{"formula": "CuHfPb", "sg": "Pnma", "case": "-2% isotropic strain within the (100) plane", "xc": "GGA-PBEsol", "volume [Å³ per atom]": 19}
{"formula": "C₂₆H₂₆S₂", "sg": "P-1", "xc": "r²SCAN+D3(BJ)", "lattice constant a [Å]": 4.499, "lattice constant b [Å]": 9.215, "lattice constant c [Å]": 12.27, "density [g/cm³]": 1.362, "mean distance to the nearest neighbour [Å]": 1.170, "shortest distance from C to its first shell of neighbours [Å]": 1.082, "measured": "a = 4.584, b = 9.223, c = 12.488 Å (single crystal, 120 K, single-crystal X-ray diffraction, on the paper's own axes)"}
{"formula": "CoF₆Ga", "sg": "R-3", "xc": "LDA", "density of states within about 0.2 eV of the Fermi level [states/eV per atom]": 0.903, "spin polarisation near the Fermi level [%]": -99.96, "largest spin moment on one atom [μB]": 3.046}
{"formula": "CsCu₂F₆Rb", "sg": "I422", "case": "under an applied pressure of 4 GPa", "xc": "r²SCAN", "remark": "doubtful", "lattice constant a [Å]": 5.939, "lattice constant c [Å]": 7.891, "mean distance to the nearest neighbour [Å]": 2.098, "shortest distance from Cu to its first shell of neighbours [Å]": 1.875, "longest distance from Cu to its first shell of neighbours [Å]": 1.973}
{"formula": "V", "sg": "Pm-3n", "xc": "GGA-PBEsol", "density of states within about 0.2 eV of the Fermi level [states/eV per atom]": 1.370, "shear modulus (Hill average) [GPa]": 34.61, "Young's modulus (Hill average) [GPa]": 98.07, "elastic constant C11 [GPa]": 240.7, "elastic constant C12 [GPa]": 174.3, "elastic constant C44 [GPa]": 35.59, "measured": "V (A2, Im-3m): shear modulus = 46.7 GPa; V (Im-3m): Young's modulus = 127.6 GPa (isotropic mean value)"}
{"formula": "zinc-blende CdSe", "sg": "F-43m", "case": "+0.8% biaxial strain in the (110) plane", "xc": "r²SCAN", "hole mass (harmonic mean over directions) [m_e]": 0.239, "energy relative to the unstrained cell [meV/atom]": 0.702, "mean in-plane stress, positive in tension [GPa]": 0.620, "measured": "unstrained CdSe (P63mc): hole mass = 0.6 m_e (density-of-states)"}
{"formula": "CsRbAgAs", "sg": "P21/m", "xc": "GGA-PBEsol", "calculated smallest direct gap [eV]": 1.049}
{"formula": "AlCuHgTe₃", "sg": "Cm", "xc": "r²SCAN", "mean distance from the Al site to its 4 nearest neighbours [Å]": 2.655}
{"formula": "yttrium orthotantalate (YTaO₄)", "sg": "P-4m2", "xc": "PBE0@PBE", "calculated band gap [eV]": 5.1, "measured": "YTaO4 (P2/c): optical gap = 5.1 eV (at an unstated temperature, from absorption and luminescence, on a powder)"}
{"formula": "Al₅Co₃IrPt", "sg": "P4mm", "xc": "GGA-PBEsol", "volume [Å³ per atom]": 12}
{"formula": "magnesium orthogermanate (Mg₂GeO₄)", "sg": "C2/m", "case": "keeping the Mg₂SnO₄ lattice", "xc": "TPSS", "remark": "doubtful: a control may not isolate what it is meant to, or may not be quite as described", "mean electron effective mass [electron masses]": 0.32}
{"formula": "AlCrHf₄N₂", "sg": "P-6m2", "xc": "HSE", "remark": "doubtful", "calculated band gap [eV]": 0.0}
{"formula": "La3Li2Sn2", "sg": "Immm", "xc": "r²SCAN", "density [g/cm³]": 5.334, "mean distance to the nearest neighbour [Å]": 2.929, "lattice constant a [Å]": 4.642, "lattice constant b [Å]": 4.746, "lattice constant c [Å]": 18.88, "mean distance from the Li site to its 3 nearest neighbours [Å]": 2.677}
{"formula": "MgPtRhSc", "sg": "P-42m", "xc": "HSE12s", "remark": "doubtful: it includes the strain energy of another functional's geometry", "energy relative to the F-43m order [meV/atom]": -3.862}
{"formula": "MgGeO3", "sg": "P4mm", "case": "on the lattice of MgTiO3", "xc": "rev-vdW-DF2", "mean electron effective mass [electron masses]": 0.16}
{"formula": "BaSe", "sg": "P63/mmc", "xc": "LDA", "elastic constant C33 [GPa]": 94.07, "elastic constant C44 [GPa]": 27.29, "Poisson's ratio (Hill average)": 0.282, "longitudinal speed of sound in a polycrystal [km/s]": 3.660, "transverse speed of sound in a polycrystal [km/s]": 2.017, "elastic Debye temperature [K]": 206.8}